Simulation summary

compound  symmetry  theory  result  measured
hexagonal VLi3O4  P63mc, no. 186  HSE06  computed smallest valence-to-conduction band separation at the same k-point 5.80 eV  VLi3O4 (Pmn21): optical gap 3.87 eV (single crystal, UV-visible transmission edge)
2H ε-GaSe  -  HSE06  computed smallest valence-to-conduction band separation at the same k-point 1.85 eV  smallest direct gap 2.03 eV (ε, single crystal, optical absorption)
orthorhombic CrMnNaO4  Imma, no. 74  PBE  computed smallest valence-to-conduction band separation at the same k-point 0.66 eV  -
NaCrCl3  C2/c  r²SCAN+U  computed smallest valence-to-conduction band separation at the same k-point 0.70 eV  -
monoclinic ordered Rb0.75K1.25O  Cm, no. 8  r2SCAN  computed smallest valence-to-conduction band separation at the same k-point 2.11 eV  -
monoclinic Rb2GeTe2S  C2/m, no. 12  HSEsol  computed smallest valence-to-conduction band separation at the same k-point 2.23 eV; density 3.83 g/cc  -
rhombohedral Sn3CaI8  R-3m, no. 166  HSE06  computed smallest valence-to-conduction band separation at the same k-point 2.45 eV  -
cubic HgK3Cl3  Pm-3m, no. 221  HSE06  computed smallest valence-to-conduction band separation at the same k-point 3.83 eV  -
spinel Rh2MgO4  -  HSE06  computed smallest valence-to-conduction band separation at the same k-point 3.12 eV  -
Hf4Ta2O13  P-1  HSE06  computed smallest valence-to-conduction band separation at the same k-point 5.13 eV; density 10.61 g/cc; energy above the lowest-energy combination of other phases 25 meV/atom  -
LiAsO3  Fddd  r²SCANh  computed smallest valence-to-conduction band separation at the same k-point 5.28 eV; density 4.58 g/cc  LiAsO3 (C2/c): density 3.66 g/cm³ (single crystal, pycnometry)
tetragonal Bi5Ca4Na7  I-4, no. 82  HSE06  computed smallest valence-to-conduction band separation at the same k-point 1.28 eV  -
PtI2  P42/m  r²SCAN+rVV10  computed smallest valence-to-conduction band separation at the same k-point 1.26 eV  -
tetragonal Lu2KF7  P4/mbm, no. 127  HSE06  computed smallest valence-to-conduction band separation at the same k-point 8.45 eV  -
Rb2PtI6  Fm-3m  HSEsol  computed smallest valence-to-conduction band separation at the same k-point 1.14 eV; density 5.34 g/cc; energy above the lowest-energy combination of other phases -46 meV/atom  band gap 1.33 eV (powder)
hexagonal AgCl  P63/mmc, no. 194  PBE  computed smallest valence-to-conduction band separation at the same k-point 1.34 eV  AgCl (Fm-3m): smallest direct gap 5.15 eV (single crystal, direct transition at zone centre)
orthorhombic MgCO3  Pnma, no. 62  HSE06  computed smallest valence-to-conduction band separation at the same k-point 6.77 eV  -
orthorhombic Mn3Li4O8  F222, no. 22  r²SCAN+U  computed smallest valence-to-conduction band separation at the same k-point 1.27 eV  -
α-Rb2Te  -  HSE06  computed smallest valence-to-conduction band separation at the same k-point 2.60 eV  -
rhombohedral VMnTl2Cl6  R-3, no. 148  r²SCAN+U  computed smallest valence-to-conduction band separation at the same k-point 2.54 eV  -
triclinic AlPdKCl6  P-1, no. 2  HSE06  computed smallest valence-to-conduction band separation at the same k-point 2.74 eV  -
hexagonal-diamond Ge  P63/mmc  r2SCAN  computed smallest valence-to-conduction band separation at the same k-point 0.10 eV  -
BaYb2NiO5  Immm  HSE06  computed smallest valence-to-conduction band separation at the same k-point 3.66 eV; density 8.66 g/cc  -
tetragonal BeMn2As2  P42/nmc, no. 137  r2SCAN  computed smallest valence-to-conduction band separation at the same k-point 0.31 eV  -
HfP2S2  P-3m1  HSE06  computed smallest valence-to-conduction band separation at the same k-point 1.55 eV  -
LaAg2BS4  I-42m  HSE06  computed smallest valence-to-conduction band separation at the same k-point 1.02 eV  -
rhombohedral TiMgAc2O6  R-3, no. 148  HSE06  computed smallest valence-to-conduction band separation at the same k-point 5.01 eV  -
tetragonal CdClF  P4/nmm, no. 129  PBE0  computed smallest valence-to-conduction band separation at the same k-point 4.94 eV; density 5.02 g/cc; energy above the lowest-energy combination of other phases 103 meV/atom  -
monoclinic Sn4SrCs2  P21/m, no. 11  HSE06  computed smallest valence-to-conduction band separation at the same k-point 1.39 eV  -
NaLiCl2  I41/amd  r²SCAN0  computed smallest valence-to-conduction band separation at the same k-point 8.19 eV; density 2.16 g/cc; energy above the lowest-energy combination of other phases 21 meV/atom  -
monoclinic BeBCN3  P21/m, no. 11  r2SCAN  computed smallest valence-to-conduction band separation at the same k-point 2.76 eV  -
CuReO4  C2/c  HSE06  computed smallest valence-to-conduction band separation at the same k-point 1.30 eV  -